CB4Cl6O in #160 / MACE-MPA-0+D3(BJ) (machine-learned potential) (remark: doubtful: it relaxed to a cell whose proportions differ from the given one's by over 8%) / volume per atom 21.8 Å³ per atom; vs experimental value: volume = 22.69 Å³/atom (292 K, diffraction)
CsRbAg6Te4 in C2/m, -0.8% uniaxial strain along [001] / GGA-PBEsol / volume per atom 35.6 Å³ per atom
zinc diphosphide in #160, ε_biax = +1% in the (11-20) plane / PET-OMAD-S (machine-learned potential) / volume per atom 15.8 Å³ per atom; vs experimental value: unstrained ZnP2 (P43212): volume = 19.82 Å³/atom (diffraction)
Cs2HfClBr5 in #107 / GGA-PBEsol / volume per atom 34.3 Å³ per atom